Calculations on ScInZnSe3(0 1 0) (P2_1/m, monoclinic) (5.8 Å thin film) with DFT (r2SCAN) yield an electron affinity χ of 3.51 eV.
Calculations on Au4AgIn (C2/m, monoclinic) with WC yield a density of electronic states g(E) within roughly 0.4 eV on either side of the Fermi level of 0.294 states/eV per atom.
Experiment gives YTaO4 (P2/c) an optical gap of 5.1 eV (at an unstated temperature, from absorption and luminescence, on a powder). Calculations on a scandium dopant on a tantalum site (Sc_Ta) in M'-type YTaO4 (1 out of 4) with N12 yield a calculated width of the largest electronic gap close to E_F of 3.624 eV and a calculated gap between the highest occupied and lowest unoccupied levels of 0.283 eV.
Calculations on a silver dopant on a rhodium site (Ag_Rh) in Ca2RhPdSn4 (Amm2, orthorhombic) (1 out of 4) with hybrid DFT (HSE06) yield a substitutional energy of 1.60 eV.
Calculations on NaO(1 1 0) (Cmce, orthorhombic) (6.4 Å thin film) with MACE-MPA-0 (machine-learned potential) yield a surface energy of 0.50 J/m^2.
Calculations on a neutral missing copper atom (v_Cu) (5-fold site) in Sr2AgCu3Sb4 (P-4m2, tetragonal) (30-site supercell) with TM yield a density of electronic states g(E) within roughly 0.4 eV on either side of the Fermi level of 0.357 states/eV per atom.
Calculations on V3Ru2Ga2(10-11) (R-3m, rhombohedral) (3.6 Å thin film) with DFT (r2SCAN) yield a surface energy of 2.79 J/m^2.
With DFT (PBEsol), we obtain for a germanium dopant on an antimony site (Ge_Sb) (next to 1 Ga and 3 In) in ordered In0.75Ga0.25As0.625Sb0.375 (Pm, monoclinic) (1 out of 6) a substitutional energy of 0.51 eV.
Calculations on NiHfAs2(1 0 0) (P4/nmm, tetragonal) (9.5 Å thin film) with DFT (r2SCAN) yield a vacuum work function of 4.50 eV.
Calculations on Hf6IrPt (Pm-3, cubic) with vdW-DF-cx yield a density of electronic states g(E) within roughly 0.4 eV on either side of the Fermi level of 1.074 states/eV per atom.
With DFT (r2SCAN), we obtain for Ga substituting for Zn (site 2 of 2) in CaAu6Zn6 (C2/m) (1 in 12) a density of electronic states g(E) within roughly 0.4 eV on either side of the Fermi level of 0.273 states/eV per atom.
Calculations on Hf7Nb12Mo2W7C21 (P1) (middle pair) with DFT (r2SCAN) yield a shortest Mo–Mo distance of 5.156 Å.
With rev-vdW-DF2, we obtain for Sc5Co4Ga(1 0 1) (P4/mmm, tetragonal) (9.2 Å thin film) (remark: doubtful: it includes the strain energy of another functional's geometry) a surface energy of 2.13 J/m^2.
Calculations on NbAu2Zn3(1 0 1) (P4/mmm, tetragonal) (8.3 Å thin film) with SOGGA yield a vacuum work function of 4.72 eV.
Calculations on the (11-20) surface of BaSrPdAl (R3m) (4.4 Å film) with hybrid DFT (HSE06) (remark: doubtful) yield a density of electronic states g(E) within roughly 0.2 eV on either side of the Fermi level of 0.668 states/eV per atom.
Calculations on a neutral Rh-on-Sn antisite in LaRhNiSnSb (P4/nmm) (30-atom cell, from the pure elements) with r2SCAN+SOC (remark: doubtful: it includes the strain energy of another functional's geometry) yield a formation energy of 1.01 eV.